Simulation summary

## TiWN$_2$ in P4/mmm
PBEsol results
density of states within about 0.2 eV of the Fermi level: 0.503 states/eV per atom

## B2 AlRh in Pm-3m
BLYP results
elastic Debye temperature: 425.4 K

## Co$_2$Si (dicobalt silicide) in Fm$\bar{3}$m, spins alternating (001) planes
PBE results
volume: 12 Å³ per atom
measured: Co2Si (Pnma): volume = 10.89 Å³/atom (diffraction)

## MgCdSn$_2$O$_6$ in R3, +2% biaxial strain in the (0001) plane
SevenNet-l3i5 (machine-learned potential) results
volume: 13 Å³ per atom

## face-centered cubic molybdenum
rev-vdW-DF2 results
volume: 16 Å³ per atom
measured: Mo (Im-3m): volume = 15.57 Å³/atom (diffraction)

## Fe4NiMgO8 in R3m, -0.8% (0001) biaxial strain
r²SCAN results
remark: not the ground state
net magnetic moment: 1.6 μB per atom
measured: Fe4NiMgO8 (alloy, Fd-3m): saturation moment per atom = 0.2132 μB (nanostructure, 5 K, SQUID saturation magnetization)

## CuBiPCl in P3m1
LDA results
volume: 25 Å³ per atom

## Cu6Al5 in C2/c, +2% biaxial strain in the (001) plane
LDA results
density of states within about 0.4 eV of the Fermi level: 0.332 states/eV per atom

## HfSe$_2$ (hafnium(IV) selenide), nanosheet, +1% biaxial strain in its plane
PBEsol results
mean distance to the nearest neighbour: 2.663 Å
height between the outermost atoms: 3.107 Å
shortest distance from Se to its first shell of neighbours: 2.663 Å
longest distance from Se to its first shell of neighbours: 2.663 Å

## corundum-type indium sesquioxide in R$\bar{3}$c, +2% biaxial strain in the (0001) plane
PET-OMat-S+D3(BJ) (machine-learned potential) results
volume: 13 Å³ per atom
measured: unstrained In2O3 (R-3c): volume = 12.61 Å³/atom (diffraction)

## SbBN2 in P-6m2, on the lattice of AlBN2
rev-vdW-DF2 results
mean distance to the nearest neighbour: 1.665 Å
mean distance from the Sb site to its 3 nearest neighbours: 1.665 Å

## SnGeO4 in P321
r²SCAN results
mean electron effective mass: 0.44 electron masses